{"compound": "Pt2Cu", "space_group": "Cmcm", "system": "(010) surface, 11.5 Å film", "method": "r2SCAN", "nearest-neighbor distance averaged over all atoms [Å]": 2.671, "film thickness (nucleus to nucleus) [Å]": 9.638, "shortest interatomic distance d_min [Å]": 2.647}
{"compound": "TiCr2", "space_group": "Fd-3m", "system": "Co substituting for Ti, 1 in 8", "method": "r2SCAN+rVV10", "D(E) averaged from about 0.4 eV below to about 0.4 eV above EF [states/eV per atom]": 0.698, "spin polarization around the Fermi energy [%]": 9.58, "total spin moment ms of the cell [Bohr magnetons]": 4.227, "maximum site-projected spin moment [Bohr magnetons]": 1.999}
{"compound": "MgIn2As2", "space_group": "P63/mmc", "system": "(10-10) surface, 10.5 Å film", "method": "r2SCAN", "nearest-neighbor distance averaged over all atoms [Å]": 2.699, "film thickness (nucleus to nucleus) [Å]": 10.82, "shortest interatomic distance d_min [Å]": 2.661}
{"compound": "titanium sulfide (TiS₂)", "space_group": "No. 141", "system": "scandium substitutional on titanium (Sc(Ti)), 1 in 8", "method": "HSE06", "calculated widest band gap in the vicinity of the Fermi level [eV]": 0.311, "calculated E_LUMO − E_HOMO [eV]": 0.000, "lab value": "TiS2 (P-3m1): band gap 0.3 eV (give or take 0.1, an indirect gap, at an unstated temperature, by angle-resolved photoemission, on a nearly stoichiometric sample)"}
{"compound": "In₃AlN₃As", "space_group": "No. 6", "system": "neutral indium monovacancy (V(In)) (site 3 of 3), 32-atom cell, from the pure elements", "method": "LDA", "remark": "doubtful: it includes the strain energy of another functional's geometry", "energy of formation [eV]": 2.0}
{"compound": "(101̄0)-oriented Ga₆P₅As surface", "space_group": "No. 157", "system": "11.6 Å film", "method": "HSE06", "calculated lowest direct band-gap energy E_dir [eV]": 2.387}
{"compound": "(101̄0)-oriented 3R-AgAlO₂ surface", "system": "5.8 Å film", "method": "AM05", "remark": "doubtful: it includes the strain energy of another functional's geometry", "surface formation energy [J m⁻²]": 2.5}
{"compound": "scheelite-type YVO₄", "space_group": "No. 88", "system": "neutral yttrium monovacancy (v(Y)), 24-atom cell", "method": "DD-r2SCANH", "calculated widest band gap in the vicinity of the Fermi level [eV]": 2.029, "calculated E_LUMO − E_HOMO [eV]": 1.384, "total spin moment ms of the cell [Bohr magnetons]": 3, "maximum site-projected spin moment [Bohr magnetons]": 0.497, "lab value": "undoped YVO4 (I41/amd): band gap 3.8 eV"}
{"compound": "SbTeBr", "space_group": "P3m1", "system": "sheet, 1 layer", "method": "r2SCAN+D3(BJ)", "remark": "doubtful", "electron affinity χ [eV]": 4.8}
{"compound": "Au4Cu2Zn3", "space_group": "C2/m", "system": "(010) surface, 5.7 Å film", "method": "PBEsol", "remark": "doubtful", "D(E) averaged from about 0.2 eV below to about 0.2 eV above EF [states/eV per atom]": 0.369}
{"compound": "hexagonal Nb₅Si₃", "system": "tungsten substitutional on silicon (W(Si)), 5.56% W", "method": "r2SCAN-L", "D(E) averaged from about 0.4 eV below to about 0.4 eV above EF [states/eV per atom]": 0.638}
{"compound": "V3PO7", "system": "(11-20) film, about 8 Å thick (on the ordered crystal's own axes), with Mn for the outermost V", "method": "r2SCAN", "electron affinity χ [eV]": 4.3}
{"compound": "Hf-Au-Cu compound Hf₂Au₃Cu", "space_group": "No. 99", "system": "(110) surface plane, 9.8 Å film", "method": "HISS", "remark": "doubtful", "D(E) averaged from about 0.2 eV below to about 0.2 eV above EF [states/eV per atom]": 0.179}
{"compound": "stibnite Sb₂S₃", "space_group": "No. 62", "system": "selenium substitutional on sulfur (Se(S)) (3-fold site), 1 in 24", "method": "r2SCANh", "calculated widest band gap in the vicinity of the Fermi level [eV]": 1.833, "calculated E_LUMO − E_HOMO [eV]": 1.833, "lab value": "undoped Sb2S3 (stibnite, Pnma): band gap 1.72 eV"}
{"compound": "Ag₂CuAsS₄", "space_group": "No. 82", "system": "zinc substitutional on silver (Zn(Ag)) (site 1 of 2), 1 in 10", "method": "vdW-DF2", "calculated E_LUMO − E_HOMO [eV]": 0.000}
{"compound": "Ca-Ag-Zn compound CaAg₂Zn₂", "space_group": "No. 139", "system": "(100) surface plane, 6.2 Å film", "method": "HSE06", "remark": "doubtful", "vacuum work function [eV]": 3.6}